GFN1-xTB (tight binding) run on anatase TiO2 (space group I41/amd), +1.5% uniaxial strain along [100] finished: calculated smallest direct gap = 1.719 eV; vs measured: unstrained TiO2 (anatase, I41/amd): smallest direct gap = 3.5 eV
evGW@r²SCAN run on alpha-AgGaO2 (space group R-3m) finished: calculated band gap = 2.4 eV; vs measured: optical gap = 2.38 eV (optical onset)
HSE06 run on ordered GaTe0.5S2.5 (space group P1) finished: calculated band gap = 2.6 eV
r²SCAN run on MgAgAl4 (space group C2/m), ε_biax = +1.6% in the (001) plane finished: longest distance from Al to its first shell of neighbours = 3.095 Å, strain normal to the (001) plane = -1.903 %
PBEsol run on NiCu3Ag2 (space group P-3m1), +1% axial strain in the [0001] direction (remark: without LO-TO splitting) finished: top optical phonon = 268 cm-1
PBEsol run on Be3Zn2SeTe4 (space group R3m) (remark: doubtful) finished: static permittivity = 10
r²SCAN run on Ba3SrCl4Br4 (space group I4mm) finished: highest zone-centre vibration of the computed cell = 173.9 cm⁻¹, energy of mixing from SrClBr and BaClBr in the P4/nmm structure = 4.635 meV/atom
optB88-vdW run on antifluorite Li2O finished: volume = 8 Å³/atom; vs measured: volume = 8.18 Å³/atom (diffraction)
HSE06 run on ZrPd3Au2 (space group Cmmm), +2% biaxial strain in the (001) plane finished: calculated band gap = 0.0 eV
r²SCAN-L run on Sn3BiSbSe6 (space group P312) finished: volume = 30 Å³/atom
HSE06 run on ordered Na0.5Li0.5SnBr3 (space group R3), lattice parameters set to NaLiSn2Cl6 values finished: calculated smallest direct gap = 3.242 eV
HISS run on MgCa3O4 (space group P-43m) finished: calculated smallest direct gap = 5.239 eV
PET-OMat-S (machine-learned potential) run on SrCaO4 (space group C2), +1.5% biaxial strain in the (001) plane finished: volume = 15 Å³/atom
PBEsol run on Ti2VMoC4 (space group R3m) finished: density of states within about 0.2 eV of the Fermi level = 0.449 states/eV per atom, shear modulus (Hill average) = 202.3 GPa, Young's modulus (Hill average) = 497.1 GPa, elastic constant C11 = 570.4 GPa, elastic constant C12 = 152.5 GPa, elastic constant C13 = 192.2 GPa
PBEsol run on K4CdBi2 (space group R-3m) finished: calculated band gap = 0.4 eV
HSE06 run on LiZrRhSi (space group F-43m) finished: calculated smallest direct gap = 2.643 eV
N12 run on Sc2RuAg2 (space group I4/mmm) finished: volume = 17 Å³/atom
PBEsol run on CsKBiF6 (space group P3m1) finished: energy of formation = -2.4 eV/atom
SOGGA run on scheelite SrWO4 (space group I4_1/a) finished: mean electronic relative permittivity = 3.574, long-wavelength refractive index (mean over directions) = 1.891, birefringence (extraordinary less ordinary index) = 0.013; vs measured: refractive index = 1.8618 (at 589 nm, in the basal plane)
r²SCAN+rVV10 run on Mg2HgI4 (space group R-3m) finished: lowest optical phonon at the zone centre (negative if imaginary) = 16.59 cm⁻¹
HSE06 run on MoRuGe (space group P-6m2) finished: elastic constant C13 = 93.67 GPa, elastic constant C33 = 526.7 GPa, elastic constant C44 = 76.40 GPa, Poisson's ratio (Hill average) = 0.330, longitudinal speed of sound in a polycrystal = 6.202 km/s, transverse speed of sound in a polycrystal = 3.127 km/s
HSE06 run on NbWS2Te2 (space group P-6m2) (remark: doubtful: it includes the strain energy of another functional's geometry) finished: energy of formation = -0.6 eV/atom
HSE06 run on KLiMg3O4 (space group Cm) finished: calculated band gap = 5.0 eV
HSE06 run on ordered Na0.5Li1.5Se (space group P-4m2), lattice parameters set to NaLi3Te2 values finished: calculated band gap = 3.1 eV